With DFT (r2SCAN), we obtain for La$_2$CrN$_3$ [Immm] a theoretical density of 6.73 g/cm³, an energy relative to competing phases of 40 meV/atom, a cohesive energy E$_c$ of 5.55 eV/atom and a density of states at the Fermi energy of 0.22 per eV per atom.

Calculations on TiVO$_3$ [R$\bar{3}$] with r²SCAN+U yield a maximum local magnetic moment of 2.05 μ_B, a net magnetization of 0.00 T and an energy gain of the FM state over the most stable alternative spin configuration of -211 meV per magnetic atom.

Calculations on K$_2$OsNbO$_6$ [P4/mmm] with DFT (r2SCAN) yield an enthalpy of formation of -2.13 eV/atom.

With r²SCAN+D4, we obtain for P$_4$S$_{13}$ [P1] an enthalpy of formation of -0.08 eV/atom.

Calculations on SrCaAs [I4/mmm] with hybrid DFT (HSE06) yield a calculated electronic band gap of 0.35 eV.

With r²SCAN+U, we obtain for Mn$_7$O$_{12}$ [P$\bar{1}$] a net magnetization of 0.00 T.

With hybrid DFT (HSE06), we obtain for Rb$_2$NaMoF$_6$ [Fm$\bar{3}$m] a calculated E$_g$^dir of 4.59 eV.

Calculations on Ca(BH4)2 [P42/m] with r²SCAN+rVV10 yield a total magnetic moment per atom of 0.00 μB per atom.

Calculations on LiBiPoI$_2$ [P6$_3$mc] with optB86b-vdW yield a calculated monolayer E$_g$,dir − E$_g$ of 0.04 eV, a single-layer E$_{vac}$ − E$_{VBM}$ (E$_{vac}$ − E$_F$ for a metal) of 6.10 eV, a work function difference ΔΦ between the two faces of a free-standing layer of 1.62 eV, a calculated E$_g$(monolayer) − E$_g$(bulk) of 0.24 eV and a net magnetic moment per unit area of a freestanding monolayer of 0 μB per nm².

Calculations on Cu$_2$AlBS$_4$ [I$\bar{4}$2m] with hybrid DFT (HSE06) yield a calculated electronic band gap of 2.65 eV.

With hybrid DFT (HSE06), we obtain for Rh2O3(II)-type aluminum oxide a cell volume per atom of 8.3 Å3/atom. As measured, Al2O3 (R-3c) has a volume of 8.50 Å³/atom (diffraction).

With DFT (r2SCAN), we obtain for U$_3$Ir$_2$Si$_4$ [P$\bar{6}$2m] a theoretical density of 11.66 g/cm³, an energy relative to competing phases of 15 meV/atom, a cohesive energy E$_c$ of 6.20 eV/atom and a density of states at the Fermi energy of 0.66 per eV per atom.